Cs2NaAlBr3F3 (Fmm2, No. 42) by HSE06 => calculated band gap 5.10 eV
orthorhombic silicon disulfide (Ibam, No. 72) by HSE06+D3 => calculated band gap 4.05 eV
ordered Ge0.5Si0.5O2 (Cmmm, No. 65) by HSE06 => calculated band gap 5.26 eV
dimanganese boride (I4/mcm, No. 140), +1% biaxial strain in the (100) plane by HSE06 => calculated band gap 0.00 eV [measured: unstrained Mn2B (phase not stated): band gap = 0 eV (a metal, no gap)]
InAlBP3 (Cm, No. 8), +1.2% uniaxial strain along [010] by DD-PBE0 => calculated band gap 1.07 eV
ZnInAlS4 (I-4, No. 82) by DD-RSH-CAM => calculated band gap 3.93 eV
NaAg4Cl5 (I4/mmm, No. 139), -0.75% uniaxial strain along [001] by LDA => calculated band gap 0.78 eV
Si2Br (R-3m, No. 166), on the lattice of Si2Cl by DD-r²SCANH => calculated band gap 1.77 eV
alpha-silicon nitride (P31c, No. 159), +4.5% biaxial strain in the (11-20) plane by HSEsol => calculated band gap 5.77 eV [measured: unstrained Si3N4 (P31c): optical gap = 5.6 eV (powder, diffuse reflectance edge)]
half-Heusler TiPtGe (F-43m), at 15 GPa by HSE06 => calculated band gap 1.76 eV
lead antimonate (Imma, No. 74) by GW (G0W0 from r²SCAN) => calculated band gap 3.24 eV
V3Cr (P4/mmm, No. 123), on the lattice of Ta3Cr by WC (remark: doubtful) => calculated band gap 0.00 eV
PtNi2Ga (I-4m2, No. 119) by LDA => calculated band gap 0.00 eV
ordered Ga0.25In0.75P (Pmn21, No. 31) by HSE06 => calculated band gap 1.69 eV [measured: Ga0.25In0.75P (P63mc): band gap = 1.6 eV (nanostructure, 10 K, photoluminescence assigned to band-to-band emission)]
Ag3As11 (Cm, No. 8), +2% biaxial strain in the (001) plane, other dimensions held by DSH => calculated band gap 0.93 eV
SnGe2SiO8 (P2/m) by PBE0 => calculated band gap 4.65 eV